FeN2 (Pnnm): calculated and measured properties

### Bulk modulus
| source | value | notes |
|---|---|---|
| measured | 344 GPa | powder X-ray diffraction in a diamond anvil cell |
| DFT (PBE) | 271 GPa | calculated |
| DFT (PBEsol) | 321.3 GPa | calculated |
| DFT (r2SCAN) | 203 GPa | calculated |